With v2-sregTM, we obtain for Cu3SbS4 (P-43m) (+2.4% [111] uniaxial strain) a density of states within about 0.2 eV of the Fermi level of 0.271 states/eV per atom. With HSE06, we obtain for the lutetium selenide Lu2Se3 (R-3c) (remark: without LO-TO splitting) a highest zone-center phonon frequency of 201 cm-1. With LDA, we obtain for Cu2CdSiSTe2Se (Cm) a formation energy of -0.28 eV/atom. With rVV10, we obtain for TaOCl2Br (C2/m) a lowest optical phonon at the zone centre (negative if imaginary) of 34.52 cm⁻¹. With HSE06, we obtain for the Hf-Mo-Fe compound Hf2MoFe (Fm-3m) (remark: doubtful) a mean Fermi velocity of 3.456 10⁵ m/s. Calculations on the Ag-Zn compound AgZn2 (P-3m1) (same cell size and shape as PtZn2) with r2SCAN yield a lowest optical phonon at the zone centre (negative if imaginary) of 91.19 cm⁻¹. Calculations on SnZn3Se2STe (Cm) with SCAN (remark: doubtful: it includes the strain energy of another functional's geometry) yield a formation energy of -0.52 eV/atom. Calculations on Ta2W2CN3 (Pm) with MACE-MPA-0 (machine-learned potential) yield a formation energy of -0.56 eV/atom. In experiments on TiZrO4 (alloy, Pbcn), the band gap is 3.65 eV (diffuse reflectance at room temperature). Calculations on TiZrO4 (Pmc21) with GW (G₀W₀@r2SCAN) yield a calculated smallest direct gap of 5.257 eV. Calculations on the indium gallium aluminum arsenide InGa5AlAs7 (R3m) with r2SCAN yield a lowest optical phonon at the zone centre (negative if imaginary) of 33.71 cm⁻¹, a mean lattice thermal conductivity at 300 K of 22.04 W/(m K), a lattice thermal conductivity across the c axis at 300 K of 25.69 W/(m K), a lattice thermal conductivity along the c axis at 300 K of 14.75 W/(m K) and a mean lattice thermal conductivity at 300 K with a single isotope of each element of 22.36 W/(m K). Calculations on LaIn2BiTeS3 (Pm) with PBEsol yield a formation energy of -0.82 eV/atom. With PBEsol, we obtain for the calcium nickel ruthenium germanide CaNiRuGe2 (I-4m2) a lowest optical phonon at the zone centre (negative if imaginary) of 142.0 cm⁻¹, a resistivity from phonons at 300 K (in the basal plane) of 19.28 μΩ cm, a resistivity from phonons at 300 K (along c) of 12.74 μΩ cm, an electron-phonon coupling constant λ of 0.220 and an electrons' mean free path at 300 K of 10.67 nm. Calculations on ZrVP (P-62m) with PBEsol yield an elastic constant C13 of 120.5 GPa, an elastic constant C33 of 288.1 GPa, an elastic constant C44 of 141.3 GPa, a largest spin moment on one atom of 0.834 μB, a Poisson's ratio (Hill average) of 0.245 and a longitudinal speed of sound in a polycrystal of 7.176 km/s. Calculations on Ga3AlInBi3Sb2 (P1) with PET-OMat-S (machine-learned potential) yield a shear modulus (Hill average) of 20.83 GPa, a Young's modulus (Hill average) of 52.57 GPa, a highest zone-centre vibration of the computed cell of 274.2 cm⁻¹, an energy of mixing from Ga3Al2Bi3Sb2 and Ga3In2Bi3Sb2 in the C2 structure of 1.868 meV/atom, a Poisson's ratio (Hill average) of 0.262 and a longitudinal speed of sound in a polycrystal of 3.261 km/s. With PBEsol, we obtain for Ti2W3C2N3 (P-6m2) a phonon-limited resistivity at 300 K of 64.6 μΩ cm. Calculations on the Co-Sn compound CoSn2 (Fm-3m) (+1% biaxial (001) strain at constant perpendicular cell length) with optB88-vdW yield a density of states within about 0.2 eV of the Fermi level of 0.692 states/eV per atom, a mean Fermi velocity of 4.733 10⁵ m/s, an energy relative to the unstrained cell of 2.515 meV/atom and a mean in-plane stress, positive in tension of 1.748 GPa. Calculations on the yttrium silver selenide YAgSe2 (P-3m1) with PET-OMat-S+D3(BJ) (machine-learned potential) (remark: doubtful) yield a mean lattice thermal conductivity at 300 K of 1.036 W/(m K), a lattice thermal conductivity across the c axis at 300 K of 1.145 W/(m K), a lattice thermal conductivity along the c axis at 300 K of 0.820 W/(m K) and a mean lattice thermal conductivity at 300 K with a single isotope of each element of 1.040 W/(m K). Calculations on Na3ClBr2 (P-3m1) with PBEsol+SOC yield a bulk modulus of 23 GPa. With evGW0@r2SCAN, we obtain for KB3S5 (P1) (under uniaxial strain of +2.4% in the [010] direction, other dimensions fixed) a calculated smallest direct gap of 4.743 eV. Calculations on the hafnium tungsten titanium oxide HfW2TiO8 (Cmmm) with r2SCAN yield an elastic Debye temperature of 535.1 K. Calculations on HfTi2SiC4 (P3m1) (+1.6% biaxial strain in the (0001) plane, other dimensions held) with PBEsol (remark: doubtful) yield a static dielectric constant of 27.2. Calculations on Sn2SiS3Se3 (P3m1) with rVV10 yield a lowest optical phonon at the zone centre (negative if imaginary) of 20.25 cm⁻¹. With PBEsol, we obtain for Cs2SnCl2Br2 (I4/mmm) a volume of 38.7 Å³/atom. Calculations on HfSeH2 (R-3m) (-3% biaxial (0001) strain at constant perpendicular cell length) with rev-vdW-DF2 yield an energy relative to the unstrained cell of 20.04 meV/atom and a mean in-plane stress, positive in tension of -8.916 GPa.